Crystal & Space group & Case & Functional & Remark & Result & experimental value \\
\hline
Ba9Pb16Zr6Ti2O25Se2S14 & Fmm2 & (010) surface & DFT (r2SCAN) & - & surface energy 0.2 J/m2 & - \\
Mo1 Nb3 O12 Pb1 Rb1 & #160 & - & r2SCAN, static, by perturbation theory & - & powder-averaged static d 19.71 pm/V; largest static d for like polarisations 25.24 pm/V & - \\
ordered Mg0.2Zn0.8O & #156 & - & DFT (r2SCAN) & - & bulk modulus 145 GPa & - \\
Ge1 Mn1 O5 Ti1 & #58 & - & r2SCAN+U, with HSE06's ε∞ & - & highest vibration at Γ, with the longitudinal shift 924 cm⁻¹ & - \\
Au3 Hf2 Na1 O6(13-1) surface & #12 & - & DFT (r2SCAN) & - & surface energy 0.9 J/m2 & - \\
Co1 Pt1(001) surface & #51 & - & DFT (r2SCAN) & - & surface energy 1.8 J/m2 & - \\
BeGe3O7 & Cmcm & - & DFT (r2SCAN) & - & calculated least direct gap 3.60 eV & - \\
GdYCu2O4 & P-3m1 & (10-10) surface & DFT (r2SCAN) & - & ionization energy 4.8 eV & - \\
As1 Cs1 In2 Sb1 & #62 & - & r2SCAN+rVV10 & - & net magnetic moment 0.0 μB/atom & - \\
NaAu3Ga2Al2S8 & Pbam & - & r2SCANh & - & formation energy -0.8 eV/atom & - \\
Al1 Fe1 & #123 & - & DFT (r2SCAN) & - & calculated band gap 0.0 eV & Al1 Fe1 (Pm-3m): band gap 0 eV (metallic, no gap) \\
ZnAl2SnP4 & I-4 & - & hybrid DFT (HSE06) & - & calculated band gap 2.0 eV & - \\
Se2 Sn3 Ta1 & #194 & - & r2SCAN, from the optical spectrum & - & plasma energy of the free electrons 5.43 eV & - \\
As2 Ge3 Hg1 Si4 & #164 & - & G₀W₀@r2SCAN (with r2SCAN's spin-orbit coupling added) & - & calculated least direct gap by G0W0 with spin-orbit coupling 0.95 eV; calculated excess of the least direct gap over the band gap by G0W0 with spin-orbit coupling 0.19 eV & - \\
In5 S7(101) surface & #12 & - & DFT (r2SCAN) & - & work function 5.1 eV & - \\
Al4 Rh2 Si2 Sr1 & #123 & - & DFT (r2SCAN) & - & shear modulus 71 GPa; Young's modulus 174 GPa & - \\
Al2 Mg1 N9 Zr6 & #160 & - & DFT (r2SCAN) & - & formation energy -1.7 eV/atom & - \\
Bi1 Ga2 O6 & #136 & - & DFT (r2SCAN) & the magnetic order is undecided & largest atomic moment 0.20 μB; magnetisation 0.11 T; size of the spin polarisation at Fermi level 98 %; lead of parallel spins over the best other order 4 meV per magnetic atom & - \\
Ga1 Mn2 Ni1 O6 & #1 & - & r2SCANh & - & formation energy -1.9 eV/atom & - \\
Al1 In1 Se3 & #8 & - & r2SCAN+rVV10 & - & volume 27 Å³/atom & - \\
CuAlTeSe & I212121 & carriers: electrons & PBEsol, with the gap widened to HSE06's & - & electronic permittivity with the gap widened to HSE06's 7.5; static permittivity with the gap widened to HSE06's 9.3 & - \\
Cs8ZnIn10 & P4/nnc & temperature: 300 & DFT (r2SCAN) & - & lattice thermal conductivity along c at 300 K by the Boltzmann equation in r2SCAN 0.23 W/(m K) & - \\
Cu3 In6 Li3 S14 Sn2 & #1 & - & r2SCAN+rVV10 & - & shear modulus 20 GPa; Young's modulus 54 GPa & - \\
MnNiAs & P-62m & (20-21) surface & DFT (r2SCAN) & - & surface energy 1.1 J/m2 & - \\